| compound | space group | system | method | remark | result | observed |
|---|---|---|---|---|---|---|
| rhombohedral scandium indium gallium nitride Sc₂InGaN₄ | #160 | V_Ga⁰ center, simulation box of 32 atoms | r2SCAN+D3(BJ)-ATM | doubtful: the moment doesn't fit the electron count, so bands are partly filled on this k-mesh | calculated widest gap near the Fermi level 0.729 eV; calculated gap between filled and empty levels 0.000 eV | - |
| MgCd3Hf4Bi4 | Amm2 | - | r2SCAN meta-GGA | - | density of states within about 0.4 eV of the Fermi level 0.444 states/eV per atom; energy of mixing from MgHfBi and CdHfBi in the I4/mmm structure 2.623 meV/atom | - |
| cubic barium zirconium titanium oxide Ba₂ZrTiO₆ | #225 | La_Zr center, 1 out of 4 | HSE06 hybrid DFT | - | calculated widest gap near the Fermi level 3.369 eV; calculated gap between filled and empty levels 0.000 eV; largest spin moment on one atom 0.173 μB | undoped Ba2ZrTiO6 (alloy, Pm-3m): band gap 3.3 eV (diffuse reflectance) |
| La6RhCo2 | P-31m | - | HSE06 hybrid DFT | doubtful: it includes the strain energy of another functional's geometry | formation energy -0.1 eV/atom | - |
| wolframite-type gallium tantalate | #13 | (010) face, film thickness 5.6 Å | r2SCAN meta-GGA | doubtful: the cells may differ in a second way, such as a distortion that only some of them made, so their differences needn't come from the stated change | calculated smallest direct gap 4.386 eV | - |
| monoclinic PdSrPO₅ | #15 | - | r2SCAN meta-GGA | - | density of states within about 0.4 eV of the Fermi level 0.448 states/eV per atom | - |
| BaW2O6 | P-31m | - | r2SCAN meta-GGA | - | lattice constant a 5.424 Å; lattice constant c 5.485 Å; density 7.141 g/cm³; mean distance to the nearest neighbour 2.056 Å; mean distance from W to its 6 nearest neighbours 1.973 Å | - |
| orthorhombic potassium silver gold carbide K₂AgAuC₄ | #47 | - | HSE06 hybrid DFT | doubtful | hole mass (harmonic mean over directions) 0.757 m_e | - |
| monoclinic Ga₃InN₃As | #8 | (010) face, film thickness 8.7 Å | HISS | doubtful: it includes the strain energy of another functional's geometry | surface energy 0.5 J/m2 | - |
| NiPd3Pt4Sn4 | Cm | - | DFT (PBEsol) | doubtful: a label or description may not fit the structure that was computed | energy of mixing from PdPtSn and NiPtSn in the P21/m structure 18.65 meV/atom | - |
| monoclinic iron aluminum silicide Fe₈Al₂Si | #12 | (001) face, film thickness 10.6 Å | r2SCAN meta-GGA | - | net magnetic moment 1.7 μB/atom | - |
| rhombohedral Ga₃InBP₅ | #160 | Sn_In center, 1 out of 7 | SG4 | doubtful | calculated widest gap near the Fermi level 0.471 eV | - |
| rhombohedral lanthanum zinc chromium oxide La₂ZnCrO₆ | #148 | V_La⁰ center, simulation box of 40 atoms | DFT (PBEsol) | - | net spin moment of the cell 5 μB; largest spin moment on one atom 1.266 μB | - |
| tetragonal Mo-Rh-Zn compound Mo₄Rh₅Zn | #123 | (101) face, film thickness 5.4 Å | HISS | - | density of states within about 0.2 eV of the Fermi level 0.569 states/eV per atom | - |
| InAl5P3Sb3 | P3m1 | neutral P-on-Al antisite (site 4 of 5), 48-atom cell, from the pure elements | HSE06 hybrid DFT | doubtful: it includes the strain energy of another functional's geometry | formation energy 2.5 eV | - |
| MgCdSe2 | P-4m2 | As substituting for Se, 1 in 16 | rMS-RPBEl | doubtful: it includes the strain energy of another functional's geometry | substitution energy 2.5 eV | - |
| monoclinic Zn₃Mg₂SSe₄ | #8 | (010) face, film thickness 8.1 Å | HSE06 hybrid DFT | - | mean distance to the nearest neighbour 2.401 Å; distance between the film's outermost nuclei 6.637 Å; shortest distance between two atoms 2.270 Å | - |
| triclinic zinc bismuth fluoride ZnBi₂F₁₂ | #2 | isolated sheet, layer number N = 1 | rVV10 | - | cleavage energy 0.3 J/m2 | - |
| monoclinic Hf-Ni-Zn compound Hf₂Ni₂Zn₃ | #12 | - | PET-OMat-S (machine-learned potential) | - | bulk modulus 122 GPa | - |
| trigonal ZrLaSbO₆ | #149 | - | DFT (PBEsol) | - | bulk modulus 134 GPa | - |
| La3AlO6 | Cmc21 | Se substituting for O (site 3 of 4), 1 in 24 | GW (G₀W₀@HSE06) | - | calculated widest gap near the Fermi level 5.926 eV; calculated gap between filled and empty levels 5.926 eV | - |
| rhombohedral Cs₂BrClF₁₂ | #148 | - | r2SCAN meta-GGA | - | volume 17 Å³/atom | - |
| tetragonal CuSbAs₂ | #122 | - | DFT (PBEsol) | - | density of states within about 0.4 eV of the Fermi level 0.256 states/eV per atom | - |
| orthorhombic scandium titanium ruthenium silicide Sc₂TiRu₃Si₃ | #38 | (010) face, film thickness 11.6 Å | rev-vdW-DF2 | doubtful: it includes the strain energy of another functional's geometry | surface energy 2.4 J/m2 | - |
| NaAlSe2 | C2/m | (001) surface, 16.9 Å film | DFT (PBEsol) | - | ionization energy 6.2 eV | - |
| trigonal Ca-Au-Ag-Zn compound CaAu₂AgZn₂ | #164 | Li_Zn center, 1 out of 12 | HISS | - | density of states within about 0.4 eV of the Fermi level 0.320 states/eV per atom | - |
| rubidium beryllium phosphide Rb₄BeP₂ | - | (112̄0)-oriented film, film thickness ~9 Å, plane indexed on the ordered lattice, Cd replacing the outermost Be atoms | HSEsol | - | electron affinity 2.1 eV | - |
| monoclinic magnesium chromate | #12 | V_Mg⁰ center (site 2 of 2), simulation box of 24 atoms | DFT (PBEsol) | - | net spin moment of the cell 2 μB; largest spin moment on one atom 0.351 μB | - |
| orthorhombic Ag₂GeS₃ | #44 | (100) face, film thickness 5.7 Å | r2SCAN meta-GGA | - | surface energy 0.3 J/m2 | - |
| tetragonal chromium silver sulfide CrAg₃S₄ | #121 | - | r2SCAN meta-GGA | - | density of states within about 0.4 eV of the Fermi level 0.409 states/eV per atom; spin polarisation near the Fermi level 61.60 %; largest spin moment on one atom 1.532 μB | - |
| YMnCrSi2 | I-4m2 | neutral Y-on-Cr antisite, 25-atom cell, from the pure elements | HSE06 hybrid DFT | doubtful: it includes the strain energy of another functional's geometry | formation energy 2.1 eV | - |
| CaYAgAl | F-43m | - | EV93 | - | density of states within about 0.2 eV of the Fermi level 0.546 states/eV per atom; mean Fermi velocity 5.297 10⁵ m/s | - |